Calculated properties

* monoclinic BaMoP2O8 (C2/m, No. 12): PBEsol (remark: doubtful) average DOS within approximately ±0.4 eV of the Fermi level 0.244 states/eV per atom, spin polarization around the Fermi energy 99.21 %, maximum local spin moment 1.665 Bohr magnetons; vs measured: ordered moment = 1.42 μB (for Mo, with a calculated covalent form factor, at 1.5 K, by neutron diffraction, on a powder)
* trigonal CoAg2Al3 (P3m1, No. 156), ferromagnetic (10-10) planes stacked antiferromagnetically: PBEsol average DOS within approximately ±0.4 eV of the Fermi level 0.592 states/eV per atom, maximum local spin moment 0.000 Bohr magnetons, energy difference ΔE relative to the calculation started from ferromagnetic (FM) order 23.99 meV per Co atom
* tetragonal Mn2AuAl (P4/mmm, No. 123), lattice fixed to that of Mn2AuZn: PBEsol average DOS within approximately ±0.4 eV of the Fermi level 0.573 states/eV per atom, maximum local spin moment 3.265 Bohr magnetons
* orthorhombic Mo3VSe8 (Pmm2, No. 25), +3% [001]/[010] shear strain: r²SCAN+D3(BJ) average DOS within approximately ±0.4 eV of the Fermi level 0.266 states/eV per atom, elastic strain energy 0.842 meV atom⁻¹, shear stress 0.417 GPa
* Mo3Co8Al (R3m): PBE average DOS within approximately ±0.4 eV of the Fermi level 1.464 states/eV per atom, spin polarization around the Fermi energy -22.09 %, maximum local spin moment 0.981 Bohr magnetons
* Nb3Si3C4Ge2 (P3m1), at 20 GPa: RPBE average DOS within approximately ±0.4 eV of the Fermi level 0.396 states/eV per atom
* Pb3CdSn2Se6 (Cmmm), on the lattice of Pb3CdSn2S6: PBEsol (remark: doubtful) average DOS within approximately ±0.4 eV of the Fermi level 0.108 states/eV per atom
* IrO2 (Pa-3): r2SCAN average DOS within approximately ±0.4 eV of the Fermi level 0.616 states/eV per atom, arithmetic mean of the Voigt and Reuss shear moduli 156.9 GPa, Hill Young's modulus EH 405.8 GPa, stiffness matrix element C11 504.8 GPa, stiffness matrix element C12 237.7 GPa, stiffness matrix element C44 174.7 GPa
* La5Sb3 (P63/mcm), on the lattice of La5Pb3: PBE average DOS within approximately ±0.4 eV of the Fermi level 1.127 states/eV per atom
* tetragonal Cr5B2Si (I4/mcm, No. 140): MS2 average DOS within approximately ±0.4 eV of the Fermi level 0.867 states/eV per atom
* WNb3S7Se (P3m1), at 1.5 GPa: GFN1-xTB (tight binding) average DOS within approximately ±0.4 eV of the Fermi level 0.765 states/eV per atom
* monoclinic ordered PtGe0.375Si0.625 (Pm, No. 6), +2% strain applied along the [100] axis: PBE average DOS within approximately ±0.4 eV of the Fermi level 0.286 states/eV per atom, elastic strain energy 3.035 meV atom⁻¹, σ (uniaxial, tension positive) 2.542 GPa
* hexagonal TiNbAlC (P63mc, No. 186): SCAN average DOS within approximately ±0.4 eV of the Fermi level 0.326 states/eV per atom
* AuCu2Sn3 (Cm), +1.5% biaxial strain in the (001) plane, other dimensions held: r²SCAN+D3(BJ) average DOS within approximately ±0.4 eV of the Fermi level 0.348 states/eV per atom, elastic strain energy 5.392 meV atom⁻¹, mean biaxial stress (tension positive) 2.861 GPa
* tetragonal Co2Ir (I4/mmm, No. 139): PW91 average DOS within approximately ±0.4 eV of the Fermi level 1.442 states/eV per atom, maximum local spin moment 1.483 Bohr magnetons
* rhombohedral ordered Zr0.75Ti0.25Zn2 (R3m, No. 160), +0.75% strain applied along the [0001] axis: LDA average DOS within approximately ±0.4 eV of the Fermi level 1.014 states/eV per atom